Task: estimate the r²SCAN result for Ba2O6TiZr (space group P4/mmm) (space group Pmm2 prior to optimization).
Answer: energy relative to the P4/mmm phase -0.03 meV/atom

In experiments on GaInO3 (P63/mmc), the volume is 11.42 Å³/atom (diffraction).
Task: estimate the PET-MAD-S 1.6 (machine-learned potential) result for GaInO3 (space group R3).
Answer: V/N 11.5 Å^3/atom